Compound & Symmetry & measured & Theory & Atomic volume [Å³/atom] \\
\hline
Tb & P6₃/mmc & Tb (Im-3m): volume = 32.48 Å³/atom (diffraction) & r2SCAN meta-GGA & 32.3 \\
TiRhGe & Pnma & - & r2SCAN meta-GGA & 15.1 \\
Zr6Zn5In & Immm & - & r2SCAN meta-GGA & 19.0 \\
TlPb₂YBr₈ & P2/m & - & r2SCAN+rVV10 & 36.0 \\
MgAg₆Al₅ & Cmmm & - & r2SCAN meta-GGA & 16.6 \\
Dy₃Ni₆Al₂ & Im3̄m & volume = 16.12 Å³/atom (diffraction) & r2SCAN meta-GGA & 15.8 \\
Sr₂Pt₃AuAs₄ & P4̄m2 & - & r2SCAN meta-GGA & 20.4 \\
RbLiPu₂Br₈ & P2/m & - & r2SCAN+rVV10 & 34.6 \\
Sc₄GaAl₃ & R3̄m & - & r2SCAN meta-GGA & 19.0 \\
Zr₃Ir₂Au₃ & P6̄2m & - & r2SCAN meta-GGA & 18.6 \\
Na3Cr2TiTe6 & C2/m & - & r2SCAN+rVV10 & 26.3 \\
GaW₄S₈ & F4̄3m & - & r2SCAN meta-GGA & 17.9 \\